{"compound": "Al2Nb", "space_group": "I4/mmm", "system": "at 3 GPa", "method": "PET-OMAD-S (machine-learned potential)", "average volume per atom [Å^3/atom]": 16}
{"compound": "C2MoSiW2", "space_group": "Amm2", "method": "LDA", "average volume per atom [Å^3/atom]": 12}
{"compound": "tetragonal BaO3Ti", "system": "at 4 GPa", "method": "revPBE", "average volume per atom [Å^3/atom]": 13, "observed": "BaO3Ti (P4mm) at ambient pressure: volume = 12.85 Å³/atom (diffraction)"}
{"compound": "La4Rh3", "space_group": "I-43d", "system": "+1% biaxial strain in the (110) plane", "method": "GGA-PBE", "average volume per atom [Å^3/atom]": 27, "observed": "unstrained La4Rh3 (I-43d): volume = 25.70 Å³/atom (diffraction)"}
{"compound": "Ti2Si3C5", "space_group": "R3m", "system": "+1.6% uniaxial strain along [1-100]", "method": "r²SCAN", "average volume per atom [Å^3/atom]": 12}
{"compound": "ordered Sn0.25Ge0.75", "space_group": "P-4m2", "method": "SevenNet-l3i5 (machine-learned potential)", "average volume per atom [Å^3/atom]": 26}
{"compound": "inverse perovskite InLa3N", "system": "-3% biaxial strain in the (001) plane", "method": "optB88-vdW", "average volume per atom [Å^3/atom]": 26, "observed": "unstrained InLa3N (Pm-3m): volume = 26.96 Å³/atom (diffraction)"}
{"compound": "HfIrO8Ru2", "space_group": "C2/m", "method": "PET-OMat-S (machine-learned potential)", "average volume per atom [Å^3/atom]": 11}
{"compound": "rock-salt BrCu", "method": "r²SCAN", "average volume per atom [Å^3/atom]": 19, "observed": "BrCu (F-43m): volume = 23.03 Å³/atom (diffraction)"}
{"compound": "As2Ga3P", "space_group": "Cc", "method": "PET-OMat-S (machine-learned potential)", "average volume per atom [Å^3/atom]": 23}
{"compound": "ClCu", "space_group": "P4_2/ncm", "method": "PBE+D3(BJ)", "average volume per atom [Å^3/atom]": 21, "observed": "ClCu (P63mc): volume = 21.25 Å³/atom (diffraction)"}
{"compound": "CaO6SrTi2", "space_group": "P4/mmm", "system": "at 5 GPa", "method": "GGA-PBE", "average volume per atom [Å^3/atom]": 12}
{"compound": "Ga2NP", "space_group": "P3m1", "method": "PET-OMat-S (machine-learned potential)", "average volume per atom [Å^3/atom]": 16}
{"compound": "PdPtSe4", "space_group": "P2_1/c", "system": "+2% uniaxial strain along [001]", "method": "rev-vdW-DF2", "average volume per atom [Å^3/atom]": 22}
{"compound": "YLi3", "space_group": "Fm-3m", "method": "rev-vdW-DF2", "average volume per atom [Å^3/atom]": 23}
{"compound": "LiNaO6V2", "space_group": "C2/c", "system": "-1% biaxial strain in the (001) plane", "method": "PET-OMat-S (machine-learned potential)", "average volume per atom [Å^3/atom]": 14, "observed": "unstrained LiNaO6V2 (C2/c): volume = 13.27 Å³/atom (diffraction)"}
{"compound": "SnGeSi2O8", "space_group": "Pmmm", "method": "MACE-MPA-0 (machine-learned potential)", "average volume per atom [Å^3/atom]": 10}
{"compound": "WMoS2Te2", "space_group": "P-6m2", "method": "rev-vdW-DF2", "average volume per atom [Å^3/atom]": 21}
{"compound": "O8Si3Ti", "space_group": "R3m", "system": "R3m order with 50% unlike pairs", "method": "GGA-PBEsol", "average volume per atom [Å^3/atom]": 19}
{"compound": "ordered Ta0.75Nb0.25C", "space_group": "Cmmm", "method": "r²SCAN", "average volume per atom [Å^3/atom]": 11}
{"compound": "AlAs2Hg2Na", "space_group": "Ibam", "method": "GGA-PBE", "average volume per atom [Å^3/atom]": 26}
{"compound": "FHSn2", "space_group": "P-4m2", "system": "at 6 GPa", "method": "LDA", "average volume per atom [Å^3/atom]": 16}
{"compound": "face-centered cubic Cd", "method": "PET-OMat-S (machine-learned potential)", "average volume per atom [Å^3/atom]": 23, "observed": "Cd (P63/mmc): volume = 21.59 Å³/atom (diffraction)"}
{"compound": "In2Ir3LiMg2", "space_group": "P-4m2", "method": "GGA-PBEsol", "average volume per atom [Å^3/atom]": 16}
{"compound": "β-BFe", "space_group": "Pnma", "system": "spins alternating (010) planes", "method": "GGA-PBE", "average volume per atom [Å^3/atom]": 8, "observed": "BFe (Pnma): volume = 8.23 Å³/atom (300 K, diffraction)"}
{"compound": "AlNb3PtTa3", "space_group": "R3", "method": "GGA-PBEsol", "average volume per atom [Å^3/atom]": 17}
{"compound": "ordered Sr5Ge1.5Si1.5", "space_group": "F222", "method": "GGA-PBEsol", "average volume per atom [Å^3/atom]": 31}
{"compound": "L10 NiFe", "space_group": "P4/mmm", "system": "-0.8% uniaxial strain along [001]", "method": "EAM (force field)", "average volume per atom [Å^3/atom]": 11, "observed": "unstrained NiFe (P4/mmm): volume = 11.49 Å³/atom (diffraction)"}
{"compound": "Co3FeO16P4", "space_group": "Pm", "method": "PBE+U", "average volume per atom [Å^3/atom]": 12}
{"compound": "CuMn3O8Y", "space_group": "P3m1", "method": "PBE+U", "average volume per atom [Å^3/atom]": 12}
{"compound": "ordered Sc0.5In0.5N", "space_group": "C2/m", "method": "PET-OMAD-S (machine-learned potential)", "average volume per atom [Å^3/atom]": 12}
{"compound": "Al3AsIn3P3Sb2", "space_group": "Pmm2", "method": "r²SCAN", "average volume per atom [Å^3/atom]": 26}